Simulation summary

According to SevenNet-0 (machine-learned potential), tetragonal SrTe$_{2}$ in No. 140 has a Voigt–Reuss–Hill shear modulus of 9.06 GPa, an E$_{Hill}$ of 24.93 GPa, an elastic tensor component C$_{11}$ of 43.09 GPa, an elastic tensor component C$_{12}$ of 39.18 GPa, an elastic tensor component C$_{13}$ of 23.87 GPa and an elastic tensor component C$_{33}$ of 44.10 GPa.

At the EAM (force field) level, NiAu7 in Fm-3m (remark: without LO-TO splitting) shows a maximum zone-center phonon frequency (no LO-TO splitting) of 137 cm⁻¹.

At the WC level, Co3NiSi8 in C2/m shows a density of states N(E) averaged over approximately E$_{F}$ ± 0.4 eV of 0.281 states/eV per atom.

At the PBEsol level, hexagonal SiPb in No. 186 (remark: doubtful: it includes the strain energy of another functional's geometry) shows an energy difference ΔE with respect to the I$\bar{4}$m2 phase of -39.15 meV atom⁻¹.

According to PBEsol0, trigonal SiGe$_{3}$ in No. 156 (+0.75% equibiaxial strain in (0001)) has a theoretical energy gap of 1.50 eV.

According to PBE, trigonal Ti$_{2}$HfCN$_{2}$ in No. 156 (+1% strain applied along the [0001] axis) has a length of lattice vector a of 3.102 Å, a length of lattice vector c of 15.28 Å, a crystal density of 8.195 g/cc, an average nearest-neighbor distance of 2.178 Å, a minimum distance from Ti to its nearest neighbors of 2.148 Å and a longest Ti bond length in the first coordination shell of 2.223 Å.

At the PBE+D3(BJ) level, trigonal WMoS$_{2}$Te$_{2}$ in No. 156 (+1.5% equibiaxial strain in (0001)) shows a strain energy E$_{s}$ of 6.054 meV atom⁻¹ and a mean in-plane normal stress in the tension-positive convention of 3.093 GPa.

In the lab, HfO2 (P21/c) shows a highest zone-centre phonon of 773 cm⁻¹ (Raman scattering). At the MACE-MPA-0 (machine-learned potential) level, monoclinic hafnium oxide in No. 14 (remark: without LO-TO splitting) shows a maximum zone-center phonon frequency (no LO-TO splitting) of 721 cm⁻¹.

At the r2SCAN level, rhombohedral BaAl$_{2}$HfO$_{6}$ in No. 155 shows a theoretical direct band gap of 3.823 eV.

When VC (NaCl type, Fm-3m) at ambient pressure is measured, the density is 5.81 g/cm³ (theoretical density). When VC (face-centred cubic, Fm-3m) at ambient pressure is measured, a = 4.169 Å. According to PBEsol, rock-salt vanadium carbide in No. 225 (at a pressure of 12 GPa) has a length of lattice vector a of 4.082 Å, a crystal density of 6.148 g/cc, an average nearest-neighbor distance of 2.041 Å, a minimum distance from C to its nearest neighbors of 2.041 Å, a longest C bond length in the first coordination shell of 2.041 Å and a volume change of -3.393 %.

According to LDA, trigonal HfTa$_{2}$C$_{3}$ in No. 164 has a density of states N(E) averaged over approximately E$_{F}$ ± 0.2 eV of 0.274 states/eV per atom.

At the PBE level, alpha-sodium disulfide (ε = -3% along [1$\bar{1}$00], all other strain components zero) shows a direction-averaged hole mass m$_{h}$ (harmonic mean) of 1.038 m_e, a strain energy E$_{s}$ of 3.913 meV atom⁻¹ and a stress along the uniaxial loading direction (positive for tension) of -1.603 GPa.

At the MACE-MPA-0 (machine-learned potential) level, orthorhombic NbZr$_{3}$O$_{8}$ in No. 47 shows a Voigt–Reuss–Hill shear modulus of 89.36 GPa, an E$_{Hill}$ of 238.5 GPa, a Voigt-Reuss-Hill Poisson ratio ν$_{VRH}$ of 0.335, a longitudinal acoustic velocity (polycrystalline average) of 7.669 km s⁻¹, a polycrystalline shear wave velocity of 3.823 km s⁻¹ and a Debye characteristic temperature from elastic data of 570.9 K.

According to LAK, hexagonal Ta$_{2}$CrN$_{3}$ in No. 189 (at a pressure of 9 GPa) has an average volume per atom of 10.8 A^3/atom.

At the PBE level, rhombohedral Cd$_{4}$S$_{3}$Se in No. 160 shows an average volume per atom of 27.0 A^3/atom.

At the PBE+D3 level, trigonal In$_{4}$Se$_{3}$S in No. 156 shows a theoretical energy gap of 0.46 eV.

In experiments on Cu (fcc, Fm-3m), the density is 8.94 g/cm³. According to PBEsol, hcp copper has a crystal density of 9.206 g/cc, an average nearest-neighbor distance of 2.522 Å, a length of lattice vector a of 2.522 Å, a length of lattice vector c of 4.163 Å and a minimum distance from Cu to any other atom of 2.522 Å.

Experiment gives unstrained NaTaO3 (Pm-3m) a volume of 12.15 Å³/atom (diffraction). At the SevenNet-0+D3(BJ) (machine-learned potential) level, cubic sodium tantalate (-3% strain applied along the [001] axis) shows an average volume per atom of 12.2 A^3/atom.

At the PBE level, tetragonal FeRuCo$_{3}$Ni$_{3}$ in No. 115 (ε = +2% along [100], all other strain components zero) shows a density of states N(E) averaged over approximately E$_{F}$ ± 0.2 eV of 1.137 states/eV per atom, a spin polarization near E$_{F}$ of -19.55 %, a max. atomic spin moment m$_{s}$ of 2.770 Bohr magnetons, a strain energy E$_{s}$ of 3.156 meV atom⁻¹ and a stress along the uniaxial loading direction (positive for tension) of 4.986 GPa.

At the PBE level, hexagonal TaInSe$_{2}$ in No. 187 (+4.5% shear deformation between [0001] and [1$\bar{1}$00]) shows a density of states N(E) averaged over approximately E$_{F}$ ± 0.2 eV of 0.457 states/eV per atom, a mean Fermi speed of 4.466 10⁵ m/s, a strain energy E$_{s}$ of 0.578 meV atom⁻¹ and a stress in shear of 0.150 GPa.

According to PBE, monoclinic Li$_{2}$Zn$_{2}$GaSb in No. 6 has a density of states N(E) averaged over approximately E$_{F}$ ± 0.4 eV of 0.180 states/eV per atom.

According to PBEsol, tetragonal Fe$_{2}$CoNi$_{2}$ in No. 107 (remark: doubtful) has a formation energy per atom of -0.01 eV per atom.

Measurements on unstrained TiB2 (P6/mmm) find a band gap of 0 eV (a metal, no gap). According to revPBE, AlB2-type titanium diboride (-2% equibiaxial strain in (11$\bar{2}$0)) has a theoretical energy gap of 0.00 eV.

When AgI (F-43m) is measured, the volume is 34.31 Å³/atom (diffraction). According to PBE+D3(BJ), cubic silver iodide in No. 216 has an average volume per atom of 34.3 A^3/atom.